{"formula": "Cu-Ga-Al compound Cu₃Ga₂Al", "sg": "P4/mmm", "xc": "SCAN", "formation enthalpy [eV/atom]": -0.09}
{"formula": "tin nitride (SnN₂)", "sg": "Pa3̄", "xc": "PBEsol", "atomic volume [Å^3/atom]": 11.0}
{"formula": "sodium lithium thallium antimonide (NaLiTlSb)", "sg": "R3m", "xc": "AM05", "remark": "doubtful: it relaxed to a cell whose proportions differ from the given one's by over 8%", "incompressibility [GPa]": 15}
{"formula": "Ge₂As₂S₅", "sg": "P3̄m1", "xc": "r²SCAN+rVV10", "formation enthalpy [eV/atom]": -0.18}
{"formula": "Bi₂WO₆ (bismuth tungstate)", "sg": "Aea2", "case": "P = 2 GPa", "xc": "r²SCAN", "atomic volume [Å^3/atom]": 13.6, "experimental value": "Bi2WO6 (Pca21) at ambient pressure: volume 13.53 Å³/atom (296 K, diffraction)"}
{"formula": "Sc-Cu compound ScCu₃", "sg": "Fm3̄m", "xc": "HSE06", "atomic volume [Å^3/atom]": 14.5}
{"formula": "CrB-type vanadium monoboride", "sg": "Cmcm", "case": "ε_biax = +2.4% in the (100) plane", "xc": "LDA", "DOS near EF (about ±0.2 eV) [states/eV per atom]": 0.337, "Fermi velocity averaged over the Fermi surface [10⁵ m/s]": 3.869}
{"formula": "calcium rhodium indium germanide (CaRh₃InGe)", "sg": "P6̄m2", "xc": "r²SCAN+D3(BJ)-ATM+SOC", "remark": "doubtful", "DOS near EF (about ±0.2 eV) [states/eV per atom]": 0.631}
{"formula": "zirconium indium nitride (Zr₃InN)", "sg": "Pm3̄m", "xc": "MACE-MPA-0 (machine-learned potential)", "formation enthalpy [eV/atom]": -0.95}
{"formula": "tungsten vanadium carbide (WVC₂)", "sg": "Amm2", "xc": "PBEsol", "formation enthalpy [eV/atom]": -0.20}
{"formula": "Zn₂SSe", "sg": "R3m", "xc": "HSE06", "computed energy gap [eV]": 2.63}
{"formula": "Zn₅Se₂Te₃", "sg": "I4̄m2", "xc": "r²SCAN", "density [g cm⁻³]": 5.511, "average nearest-neighbor distance ⟨dNN⟩ [Å]": 2.558, "a-axis length [Å]": 4.210, "c-axis length [Å]": 29.50, "average Zn-site bond length (4 nearest neighbors) [Å]": 2.572}
{"formula": "CaBaPI", "sg": "R3m", "xc": "PET-OMat-S+D3(BJ) (machine-learned potential)", "elastic tensor component C44 [GPa]": 20.11, "Poisson's ratio (Voigt–Reuss–Hill average)": 0.250, "isotropic aggregate VP [km s⁻¹]": 3.740, "isotropic aggregate VS [km s⁻¹]": 2.160, "Debye temperature from elastic constants [K]": 221.1}
{"formula": "zirconium tantalum carbide (ZrTa₂C)", "sg": "Cmmm", "xc": "HSEsol", "DOS near EF (about ±0.2 eV) [states/eV per atom]": 0.455, "Fermi velocity averaged over the Fermi surface [10⁵ m/s]": 4.488}
{"formula": "barium tin zinc antimonide (BaSnZnSb₂)", "sg": "Cmc2₁", "case": "P = 3 GPa", "xc": "r²SCAN", "frequency of the lowest Γ-point optical mode (negative values denote imaginary frequencies) [1/cm]": 45.97}
{"formula": "TeSe₂", "sg": "C2", "case": "under uniaxial strain of -1.6% in the [010] direction", "xc": "rVV10", "remark": "doubtful: it relaxed to a cell whose proportions differ from the given one's by over 8%", "frequency of the lowest Γ-point optical mode (negative values denote imaginary frequencies) [1/cm]": 96.65}
{"formula": "barium magnesium antimonide (Ba₂MgSb₂)", "sg": "Cmc2₁", "xc": "r²SCAN", "computed energy gap [eV]": 1.03}
{"formula": "ScBr2I", "sg": "P63/mmc", "xc": "PBEsol", "computed energy gap [eV]": 0.00}
{"formula": "MoTeS4", "sg": "P2/m", "case": "+2% biaxial strain in the (100) plane", "xc": "r²SCAN+rVV10", "frequency of the lowest Γ-point optical mode (negative values denote imaginary frequencies) [1/cm]": 81.15}
{"formula": "Sn₃GeSi", "sg": "R3m", "case": "shear strain of +3.6% between the [11̄00] and [0001] directions", "xc": "r²SCAN", "frequency of the lowest Γ-point optical mode (negative values denote imaginary frequencies) [1/cm]": 30.65}
{"formula": "Cu-In-Sn compound CuInSn", "sg": "P4/nmm", "xc": "vdW-DF3-opt1", "DOS near EF (about ±0.2 eV) [states/eV per atom]": 0.390}
{"formula": "ScAuO2", "sg": "P63/mmc", "case": "+1% biaxial strain in the (0001) plane", "xc": "PBEsol", "hole effective mass (harmonic mean over directions) [m0]": 0.638, "E_strained − E_unstrained [meV atom⁻¹]": 1.628, "mean in-plane normal stress in the tension-positive convention [GPa]": 2.067}
{"formula": "Cd₃BeSTe₃", "sg": "R3m", "xc": "r²SCAN", "frequency of the lowest Γ-point optical mode (negative values denote imaginary frequencies) [1/cm]": 25.37}
{"formula": "monoclinic cobalt diarsenide", "case": "under uniaxial strain of +1% in the [010] direction", "xc": "HSE06", "computed energy gap [eV]": 0.27, "experimental value": "unstrained CoAs2 (P21/c): band gap 0.35 eV (thermal gap, approximate)"}
{"formula": "YAlCO", "sg": "R-3m", "xc": "HSE12", "incompressibility [GPa]": 169}
{"formula": "europium manganese antimonide (EuMn₂Sb₂)", "sg": "P3̄m1", "xc": "PBEsol", "remark": "not the ground state", "atomic volume [Å^3/atom]": 23.2}
{"formula": "vanadium manganese silicide (VMnSi₂)", "sg": "F4̄3m", "xc": "PBEsol", "formation enthalpy [eV/atom]": -0.15}
{"formula": "Cd₃ZnSTe₃", "sg": "P3m1", "xc": "MACE-MPA-0 (machine-learned potential)", "formation enthalpy [eV/atom]": -0.45}
{"formula": "ZrSe2I2", "sg": "C2/m", "case": "+2% biaxial strain in the (001) plane", "xc": "vdW-DF2", "atomic volume [Å^3/atom]": 37.4}
{"formula": "zinc cadmium telluride (Zn₂Cd₃Te₅)", "sg": "I4̄m2", "xc": "PBEsol", "remark": "without LO-TO splitting", "ω_max(Γ) [1/cm]": 183}
{"formula": "IrB (iridium monoboride)", "sg": "Cmcm", "xc": "r²SCAN+rVV10+SOC", "computed energy gap [eV]": 0.00}
{"formula": "Li-Mo-Os-Ga compound LiMoOsGa", "sg": "F4̄3m", "xc": "r²SCAN", "frequency of the lowest Γ-point optical mode (negative values denote imaginary frequencies) [1/cm]": 178.7}